According to r2SCAN meta-GGA, orthorhombic GeSi2 (Imma) (+0.5% uniaxial strain along [010]) has a calculated energy gap of 0.66 eV.
At the HSE06+D3(BJ) level, rhombohedral Bi2Se3 (R-3m) (-4.5% uniaxial strain along [0001]) shows a calculated energy gap of 0.36 eV. Experimentally, unstrained Bi2Se3 (tetradymite, R-3m) has a band gap of 0.27 eV (298 K).
At the HSE06 hybrid DFT level, wurtz-stannite AgCd2GaSe4 (Pmn21) shows a calculated energy gap of 1.50 eV. In the lab, it shows a band gap of 1.7 eV (293 K, optical absorption edge).
According to r²SCAN-L, GaBAsSb (Cc) has a calculated energy gap of 0.53 eV.
According to HSE12, tetragonal ordered Mg0.25Zn0.75O (I4/mmm) has a calculated energy gap of 3.61 eV. In the lab, Mg0.25Zn0.75O (alloy, P63mc) shows a band gap of 3.83 eV (film, optical absorption).
According to HSE06 hybrid DFT, cubic AlCoMn2 (F-43m) (-3% biaxial strain in the (110) plane) has a calculated energy gap of 0.00 eV.
According to TPSS, tetragonal Al2InYN4 (I-4) (+4.5% biaxial strain in the (001) plane) has a calculated energy gap of 1.54 eV.
According to DFT-LDA, tetragonal ordered Cs0.25K0.75H (I4/mmm) has a calculated energy gap of 2.05 eV.
According to HSE06 hybrid DFT, Sr4Bi2O (I4/mmm) has a calculated energy gap of 1.44 eV.
At the HSE06 hybrid DFT level, trigonal Ge3S3Se2Te (P3m1) shows a calculated energy gap of 0.00 eV.
At the HSE06 hybrid DFT level, monoclinic Sr2CoI6 (C2/m) shows a calculated energy gap of 2.12 eV.
At the WC level, tetragonal Cu2AgZn3 (P4/mmm) shows a calculated energy gap of 0.00 eV.
According to HSE06 hybrid DFT, monoclinic ScAgMgTe3 (Cm) has a calculated energy gap of 2.22 eV.
At the BEEF-vdW level, trigonal Ga3Ir2 (P-3m1) shows a calculated energy gap of 0.00 eV.
According to WC, wurtzite AlN (P63mc) (-1% uniaxial strain along [0001]) has a calculated energy gap of 4.15 eV. When unstrained AlN (hexagonal, P63mc) is measured, the band gap is 6.28 eV (0 K).
At the DFT (PBEsol) level, BeO (P63/m) shows a calculated energy gap of 6.41 eV. Measurements on BeO (P63mc) find a band gap of 10.5 eV.
According to DFT-LDA, monoclinic Zn3CdSe3Te (Cm) has a calculated energy gap of 0.27 eV.
At the HSE06 hybrid DFT level, Sc2S2O6ClF (Pm) (on the lattice of Sc2Se2O6ClF) shows a calculated energy gap of 5.03 eV.
According to HSE03+SOC, tetragonal SnAg (P4/nmm) has a calculated energy gap of 0.00 eV.
At the HLE17 level, tetragonal CdMgSi2P4 (I-4) (-2.4% biaxial strain in the (001) plane) shows a calculated energy gap of 2.59 eV.
At the HSE06+D3(BJ) level, trigonal ZrHf2Se2Te4 (P3m1) shows a calculated energy gap of 0.00 eV.
According to HSE06 hybrid DFT, rhombohedral Al5InN6 (R3) has a calculated energy gap of 4.30 eV.
According to HISS, monoclinic VZr5 (C2/m) has a calculated energy gap of 0.00 eV.
According to HSE06 hybrid DFT, KGaSe2 (C2/c) (+0.8% biaxial strain in the (001) plane) has a calculated energy gap of 3.43 eV.
According to HSE06 hybrid DFT, tetragonal PdRuP (P4/nmm) (on the lattice of CoPdP) has a calculated energy gap of 0.00 eV.
At the DFT (PBEsol) level, orthorhombic AlInZnO4 (Imma) shows a calculated energy gap of 2.13 eV.
According to BLYP+D3(BJ), Ga3PAs2 (Imm2) (on the lattice of In3PAs2) has a calculated energy gap of 0.00 eV.
According to HSE06 hybrid DFT, tetragonal HgAg2GeS4 (I-42m) has a calculated energy gap of 1.27 eV.
According to PBEsol+DMFT, tetragonal Mn2Mg2SeTe3 (P-4m2) (remark: not the ground state) has a calculated energy gap of 2.35 eV.
At the HSEsol level, La2O2Se (P-3m1) (at 2 GPa) shows a calculated energy gap of 3.28 eV.
According to optB88-vdW, tetragonal K2RbH2F (I4/mmm) has a calculated energy gap of 3.82 eV.
At the HSE06 hybrid DFT level, monoclinic Hg3Cd2STe4 (Cm) (-2.4% uniaxial strain along [010], other dimensions held) shows a calculated energy gap of 0.35 eV.